crystal, space group, case, experiment, functional, remark, result
γ′-trinickel aluminide, -, biaxially strained by -0.8% in the (001) plane, -, MACE-MPA-0 (machine-learned potential), -, lowest q = 0 optical phonon frequency ν_opt (minus sign if imaginary) 180.3 cm-1
Na2K3RbAs2, P3m1, -3% axial strain along [11-20] at fixed cross-section, -, PET-OMat-S (machine-learned potential), -, lowest q = 0 optical phonon frequency ν_opt (minus sign if imaginary) 47.79 cm-1
magnesium silicon nitride, I-42d, at the lattice parameters of CdSiN2, -, r²SCAN, -, "lowest q = 0 optical phonon frequency ν_opt (minus sign if imaginary) 242.5 cm-1; relative permittivity εr (electronic contribution, averaged over directions) 4.338; directionally averaged long-wavelength refractive index 2.083; refractive index difference ne − no 0.060"
AgYO2, P2/m, -, -, MACE-MPA-0 (machine-learned potential), -, lowest q = 0 optical phonon frequency ν_opt (minus sign if imaginary) -91.70 cm-1
scandium vanadate, P2/c, -, -, PBEsol, -, "lowest q = 0 optical phonon frequency ν_opt (minus sign if imaginary) 82.65 cm-1; relative permittivity εr (electronic contribution, averaged over directions) 6.713; directionally averaged long-wavelength refractive index 2.591"
V3TiC2P2, P3m1, -, -, MACE-MPA-0 (machine-learned potential), -, lowest q = 0 optical phonon frequency ν_opt (minus sign if imaginary) 139.4 cm-1
NiScF6, R-3, -, -, r²SCAN, -, lowest q = 0 optical phonon frequency ν_opt (minus sign if imaginary) 119.0 cm-1
Al2Co3Ge2, Immm, at the lattice parameters of Co3Ga2Ge2, -, PBEsol, -, lowest q = 0 optical phonon frequency ν_opt (minus sign if imaginary) 106.1 cm-1
In5As2Sb3, Imm2, biaxially strained by -3% in the (001) plane, -, PET-OMat-S (machine-learned potential), -, lowest q = 0 optical phonon frequency ν_opt (minus sign if imaginary) 30.78 cm-1
ZnHg3S4, R3m, -, -, PBEsol+D3(BJ), -, lowest q = 0 optical phonon frequency ν_opt (minus sign if imaginary) 19.08 cm-1
CaC2N2Se2, C2/c, [010] axis strained uniaxially by +1.2%, -, PBEsol, -, lowest q = 0 optical phonon frequency ν_opt (minus sign if imaginary) 38.96 cm-1
TiNH, F-43m, -, -, r²SCAN, doubtful: the cell's symmetry or starting geometry may have kept it from a lower structure, lowest q = 0 optical phonon frequency ν_opt (minus sign if imaginary) -69.42 cm-1
AlGa3P2As2, R3m, -, -, PBEsol, -, lowest q = 0 optical phonon frequency ν_opt (minus sign if imaginary) 53.56 cm-1
AlPtSi, P4/nmm, -, -, PBEsol, -, lowest q = 0 optical phonon frequency ν_opt (minus sign if imaginary) 99.63 cm-1; phonon-limited basal-plane resistivity at room temperature 11.73 μΩ cm; 300 K lattice-scattering resistivity along c 19.17 μΩ cm; electron-phonon coupling constant λ 0.552; electronic mean free path ℓ at room temperature 8.654 nm
Ga2AgTa, P4/mmm, -, -, MACE-MPA-0 (machine-learned potential), -, lowest q = 0 optical phonon frequency ν_opt (minus sign if imaginary) 90.46 cm-1
rutile germania, P42/mnm, -, "electronic permittivity 4.1 (in the basal plane), refractive index 2.016 (crystalline, 6-coordinated Ge, at 589 nm, mean over crystal directions if anisotropic); GeO2 (hexagonal, P3121): size of the birefringence 0.04", r²SCAN+D3(BJ), -, "lowest q = 0 optical phonon frequency ν_opt (minus sign if imaginary) 163.5 cm-1; relative permittivity εr (electronic contribution, averaged over directions) 3.984; directionally averaged long-wavelength refractive index 1.996; refractive index difference ne − no 0.081"